DFT results

Crystal  Symmetry  Case  Theory  Remark  Result  experimental value
BaAl2SnO6  P-3m1  -  rVV10  -  mean atomic volume 13.3 A^3/atom  -
MnB₂ (manganese diboride)  P6₃/mmc  -  OFR2  doubtful  mean atomic volume 7.6 A^3/atom  MnB2 (P6/mmm): volume 7.93 Å³/atom (diffraction)
Nb₂TaN₃  P6₃/mmc  -  DFT-LDA  -  ΔEf -1.55 eV/atom  -
LiAuF₆  R-3  -  GGA-PBEsol  -  mean atomic volume 12.7 A^3/atom  -
VMo3N4  P-6m2  -  GGA-PBEsol  without LO-TO splitting  ω_max(Γ) 651 cm^-1  -
NiIr₂  P-3m1  -2% uniaxial deformation along [11-20]  MACE-MPA-0 (machine-learned potential)  -  strain energy 8.415 meV atom⁻¹; uniaxial normal stress (compression negative) -10.26 GPa  -
ZnSnO₃ (zinc metastannate)  C2/m  -  PET-OMat-S (machine-learned potential)  -  bulk modulus B0 122 GPa  -
Cs₂GeF₂Cl₄  I4/mmm  -  r2SCAN+D3(BJ)  -  mean atomic volume 27.4 A^3/atom  -